With PET-OMat-S+D3(BJ) (machine-learned potential), we obtain for trigonal Te (space group P3121) (-1.5% uniaxial strain along [1-100]) a V/N of 33 Å³ per atom. Experiment gives unstrained Te (P3121) a volume of 33.99 Å³/atom (diffraction).
Calculations on intermetallic La$_3$Tl (space group Pm$\bar{3}$m) ((001) biaxial strain, ε = +2.4%) with r²SCAN yield a mean density of states in a window of roughly ±0.2 eV centred on E$_F$ of 1.303 states/eV per atom, a mean Fermi velocity ⟨v$_F$⟩ of 2.783 10⁵ m/s, an E(ε) − E(0) of 4.642 meV/atom and a mean in-plane stress (negative in compression) of 1.178 GPa.
With PET-OMAD-S (machine-learned potential), we obtain for the titanium tungsten nitride TiWN (space group Cm) ((001) biaxial strain, ε = -2.25%) an E(ε) − E(0) of 13.60 meV/atom and a mean in-plane stress (negative in compression) of -8.455 GPa.
Calculations on intermetallic Fe$_2$PtNi$_9$ (space group Cmmm) (uniaxial [100] strain of +1.6%) with PBEsol yield a mean density of states in a window of roughly ±0.4 eV centred on E$_F$ of 1.098 states/eV per atom, a spin polarisation near the Fermi level of -50.65 %, a maximum local spin moment of 2.824 Bohr magnetons, an E(ε) − E(0) of 2.018 meV/atom and a uniaxial stress (tension positive) of 3.916 GPa.
Calculations on zinc-blende hafnium(IV) carbide (uniaxial [111] strain of -1.2%) with PBEsol yield a V/N of 16 Å³ per atom.
With PBE, we obtain for intermetallic TiCu (space group P3m1) an E$_f$ of 0.1 eV/atom. Experiment gives TiCu (P4/nmm) a formation enthalpy of -0.115 eV/atom (powder, calorimetry).
Calculations on ordered AlAs$_{0.5}$Sb$_{0.5}$ (space group P3m1) with r²SCAN+D4 yield a calculated minimum vertical band gap of 0.786 eV.
Calculations on W2Mo2Se7Te (space group Pm) (-2% biaxial strain in the (001) plane) with GFN1-xTB (tight binding) yield a V/N of 19 Å³ per atom.